DFT results

Mo1 Re1 Se4 in Pmmn by r²SCAN+D3(BJ) → average DOS within approximately ±0.4 eV of the Fermi level 0.400 states/eV per atom
Ag1 C2 Li1 in P-6m2, (11-20) face, 3.8 Å film by r2SCAN → surface energy 0.3 J/m2
Co2 Cu1 Pt2 in Imm2, (110) face, 4.3 Å film by SOGGA → average DOS within approximately ±0.2 eV of the Fermi level 1.028 states/eV per atom, spin polarization P close to the Fermi level -63.27 %, maximum local spin moment 1.909 Bohr magnetons
N1 Ta1 in I41md, (110) face, 9.2 Å film by HSE06 → mean nearest-neighbour distance 2.135 angstrom, height difference between the highest and lowest nuclei in the film 8.108 angstrom, minimum nearest-neighbour distance 2.083 angstrom
Ge11 Si1 in P1, neutral V_Ge defect (site 2 of 6), 36-atom cell by DSH → total spin moment m_s of the cell 0.000 Bohr magnetons, maximum local spin moment 0.049 Bohr magnetons
fluorite-type PtSn2, (110) face, 11.4 Å film by PBEsol → surface energy 0.7 J/m2
ε-W2C, (11-20) face, 5.2 Å film by BEEF-vdW → average DOS within approximately ±0.2 eV of the Fermi level 0.574 states/eV per atom
Ta2NbW6Al3 in Immm by r2SCAN → atomic volume 16 Å³ per atom
Ba2 Bi1 O6 Ta1 in C2/m, Cr_Bi defect, 1 in 4 by PBEsol → calculated largest gap near E_F 0.866 eV, calculated HOMO-LUMO energy gap ΔE_HL 0.866 eV [lab value: Ba2 Bi1 O6 Ta1 (R-3): band gap = 3.2 eV (film, 40 nm, optical absorption)]
Al3 Cu1 Ni1 Pt3 in R3, neutral V_Al defect, 32-atom cell by PBEsol → average DOS within approximately ±0.4 eV of the Fermi level 0.409 states/eV per atom
Hg2Zn5Te7 in R3m by r2SCAN → unit-cell parameter a 4.408 angstrom, cell length c 75.98 angstrom
Sr2Ca2Bi2S in I4/mmm, (100) surface, 12.9 Å film by HSE06 → VBM depth below vacuum 3.3 eV
Ni6 Pd1 Pt2 in P42/mnm, (100) face, 7.7 Å film by optPBE-vdW → magnetic moment 0.6 μB per atom
Co12 Mo1 Nb2 Ta1 in I4mm, neutral V_Nb defect (site 2 of 2), 32-atom cell by r2SCAN → spin polarization P close to the Fermi level -63.06 %, total spin moment m_s of the cell 17.64 Bohr magnetons, maximum local spin moment 1.327 Bohr magnetons
Re3SnS4Te4 in R3m, P substituting for S (next to 3 Re), 1 in 16 by HSE06 (remark: doubtful: it includes the strain energy of another functional's geometry) → substitutional energy 0.7 eV
CoNiCuAl2 in P3m1, (11-20) surface, 7.8 Å film by r²SCAN+rVV10 → work function φ 4.7 eV
Si1 Ta1 W1 in Pnma, neutral Ta_Si defect, 24-atom cell by r2SCAN → average DOS within approximately ±0.4 eV of the Fermi level 0.521 states/eV per atom
Ag2 Ni1 Zn5 in I4/mmm, neutral V_Zn defect (12-fold site), 32-atom cell by HSE06 → average DOS within approximately ±0.4 eV of the Fermi level 0.218 states/eV per atom
In1 K1 P1 in C2/m, neutral Li_i defect, 36-atom cell, from the pure elements by r²SCAN+D4 (remark: doubtful: it includes the strain energy of another functional's geometry) → formation enthalpy 0.8 eV
Fe1 Ir2 in P-3m1 by MACE-MPA-0 (machine-learned potential) → heat of formation 0.0 eV atom⁻¹
La1 Rh1 Si3 in I4mm, neutral V_La defect, 25-atom cell by r2SCAN → average DOS within approximately ±0.4 eV of the Fermi level 0.329 states/eV per atom
Hf2 Mo1 Ru1 in P4/mmm, (110) face, 9.1 Å film by HSE06 (remark: doubtful: it includes the strain energy of another functional's geometry) → surface energy 2.5 J/m2
Cu2 La3 Zn1 in P4/mmm, (110) face, 5.1 Å film by HISS (remark: doubtful: it includes the strain energy of another functional's geometry) → surface energy 0.8 J/m2
TaNiSi in Pnma by LDA → average DOS within approximately ±0.4 eV of the Fermi level 0.569 states/eV per atom